First-principles data

DFT-PBE run on CdCl2-type NiCl2 finished: maximum local spin moment = 1.475 μ_B; vs experiment: ordered moment = 2.11 μB (CdCl2 type, for Ni)
PBEsol+U run on thortveitite-type Mn2P2O7 finished: maximum local spin moment = 4.521 μ_B
DFT-r2SCAN run on (001) NiNbO4 surface (P2/c, #13), film thickness 7.5 Å finished: maximum local spin moment = 0.889 μ_B
DFT-PBEsol run on CoCuRh4O8 (F-43m) finished: maximum local spin moment = 2.292 μ_B, mixing energy relative to CuRh2O4 and CoRh2O4 in the Fd-3m structure = -8.214 meV atom⁻¹
r²SCAN+rVV10 run on BaMn2As2 (I4/mmm, #139) finished: maximum local spin moment = 3.632 μ_B; vs experiment: ordered moment = 3.88 μB (tetragonal ThCr2Si2-type, for Mn, 10 K, neutron powder diffraction)
DFT-r2SCAN run on KNaSe (F-43m, #216), phosphorus at the selenium position, site fraction 1/8 (remark: doubtful) finished: maximum local spin moment = 0.621 μ_B
PW91 run on rutile MnO2 (remark: not the ground state) finished: maximum local spin moment = 2.739 μ_B; vs experiment: ordered moment = 2.34 μB (for Mn)
revTPSS run on TiVO4 (Pmn21, #31) finished: maximum local spin moment = 0.898 μ_B
PBE+U run on MnMoO4 (P2/c, #13), niobium at the molybdenum position, site fraction 1/4 (remark: not the ground state) finished: maximum local spin moment = 3.600 μ_B
DFT (LDA) run on EuCuAs (P63/mmc) finished: maximum local spin moment = 6.547 μ_B; vs experiment: ordered moment = 6.95 μB (for Eu, at 1.5 K, by neutron diffraction, on a powder)
PBE+U run on LiCoF4 (P21/c, #14) (remark: not the ground state) finished: maximum local spin moment = 3.261 μ_B; vs experiment: ordered moment = 3.62 μB (for Co, at 2 K, by neutron diffraction, on a powder)
DFT-PBEsol run on GdNiSi (P4/nmm), (100) surface, 8.0 Å film finished: maximum local spin moment = 6.869 μ_B
DFT-PBEsol run on CdMnBrCl3, two-dimensional crystal finished: maximum local spin moment = 4.427 μ_B, mixing enthalpy ΔH_mix with respect to CdMnCl4 and CdMnBr4 in the same 2D structure = 1.223 meV atom⁻¹
r²SCAN0 run on K2MgNiF6 (P4/mmm) finished: maximum local spin moment = 1.833 μ_B
LDA+U run on VOCl (Pmmn, #59) finished: maximum local spin moment = 1.855 μ_B; vs experiment: ordered moment = 1.48 μB (orthorhombic, for V, 4 K)
DFT-PBEsol run on polar orthorhombic ZrO2, niobium at the zirconium position, site fraction 1/8 (remark: doubtful) finished: maximum local spin moment = 0.615 μ_B
DFT (LDA) run on ordered Ge1.5Si1.5N4 (R3, #146), aluminum at the germanium position, site fraction 1/6 finished: maximum local spin moment = 0.046 μ_B
DFT (LDA) run on HgCd2S2Se (P3m1, #156), manganese at the cadmium position (next to 4 S), site fraction 1/8 finished: maximum local spin moment = 4.514 μ_B
DFT-PBEsol run on Mn2V2O7 (C2/m, #12) finished: maximum local spin moment = 3.682 μ_B; vs experiment: Mn2V2O7 (alpha, triclinic, P-1): ordered moment = 5.19 μB (single crystal, for Mn, 4 K, single-crystal neutron diffraction refinement)
PBEsol+U run on ordered NaMnAs0.5Sb0.5 (P4mm, #99) finished: maximum local spin moment = 4.239 μ_B
DFT-r2SCAN run on (0001) Fe3Sn surface (P63/mmc, #194), film thickness 6.4 Å finished: maximum local spin moment = 2.755 μ_B
DFT-PBE run on CoPtB (Fmmm, #69) finished: maximum local spin moment = 1.139 μ_B
LDA (VWN) run on NiBr2 (R-3m, #166), two-dimensional crystal, 1L finished: maximum local spin moment = 1.343 μ_B
PBEsol+U run on LiMgVO4 (Cmcm, #63), neutral vanadium vacancy, 28 atoms per supercell finished: maximum local spin moment = 1.273 μ_B